Computed values

| Compound | Space group | Case | Theory | Remark | Result | measured |
|---|---|---|---|---|---|---|
| CaCu4Cd | F-43m, #216 | - | r2SCAN | - | cell volume per atom 15 A^3/atom | - |
| KYSe2 | R-3m | - | r2SCAN | without LO-TO splitting | top zone-centre optical mode 213 cm⁻¹ | - |
| KHfO3 | C2/m, #12 | - | HSEsol+SOC | - | theoretical lowest direct bandgap 5.726 eV | - |
| Hf4RhZn | P4/mmm, #123 | - | WC | - | electronic density of states near the Fermi level (within about 0.2 eV) 0.621 states/eV per atom | - |
| TiW | Imma | - | PET-OMat-S (machine-learned potential) | - | E_f 0.0 eV/atom | - |
| ScNiAl | P-62m, #189 | - | PET-OMat-S (machine-learned potential) | without LO-TO splitting | top zone-centre optical mode 317 cm⁻¹ | - |
| MgCd2S3 | P-3m1, #164 | - | r2SCAN | - | cell volume per atom 19 A^3/atom | - |
| Ta3In3Al2 | P-62m, #189 | - | HSE06 | - | incompressibility 131 GPa | - |
| Ga2Al2Te5Se | P1, #1 | - | HSE06 | - | cell volume per atom 32 A^3/atom | - |
| Ag2TiInO4 | C2/m, #12 | - | N12 | not the ground state; doubtful: it includes the strain energy of another functional's geometry | E_f -1.4 eV/atom | - |
| Ba4MgS5 | R-3m, #166 | - | r²SCAN+D3(BJ) | doubtful: it includes the strain energy of another functional's geometry | E_f -2.3 eV/atom | - |
| Fe4Ga3 | I4/mmm, #139 | - | HSE06 | - | electronic density of states near the Fermi level (within about 0.2 eV) 0.241 states/eV per atom; degree of spin polarisation around E_F -20.00 %; maximum local spin moment 3.074 Bohr magnetons | - |
| Sc2CdO4 | R3m, #160 | - | r2SCAN | - | cell volume per atom 13 A^3/atom | - |
| Ba2RuRhSn2 | P-4m2 | - | r2SCAN | - | incompressibility 37 GPa | - |
| Cs2LiInF6 | P-3m1, #164 | - | r²SCAN+D3(BJ) | - | E_f -3.0 eV/atom | - |
| antifluorite Li2O | - | +1.6% (110) biaxial strain | PBEsol | - | total (electronic + ionic) dielectric constant 8 | Li2O (Fm-3m): static permittivity 8.06 (by infrared reflectivity, on a single crystal) |